formula, space group, method, cell volume per atom [A^3/atom], measured
CrOF, "Pmmn, no. 59", r2SCAN+rVV10, 10.7, -
SrCaGa4O8, "P2_1, no. 4", r²SCAN, 13.9, -
ScSiH, "Cmcm, no. 63", r²SCAN, 12.4, -
La2Zn6Ge3, "P-62m, no. 189", r²SCAN, 19.1, volume = 19.41 Å³/atom (diffraction)
Sr4SbI5, C2/m, r2SCAN+rVV10, 43.4, -
Ba3Ga4O9, P-1, HSE06, 16.8, -
Pt3Cd2, I4/mmm, r²SCAN, 16.6, -
BaTi4Se8, "R-3m, no. 166", r2SCAN+rVV10, 27.0, -
BaSeF, C2/m, r²SCAN, 24.6, -
Sr2HfO4, "P4_2/ncm, no. 138", PBE0, 15.2, -
In2AlP3, "Imm2, no. 44", r2SCAN+rVV10, 23.6, -
InGeTe3, P-31m, rev-vdW-DF2, 31.9, -
Tb2Co3Ge5, "Ibam, no. 72", r²SCAN, 16.1, -
Mn3As, "Cmcm, no. 63", r²SCAN, 14.9, -
Ge2SeS, "Pmc2_1, no. 26", r2SCAN+rVV10, 22.4, -
Ra3ZnO4, "R-3c, no. 167", r²SCAN, 20.3, -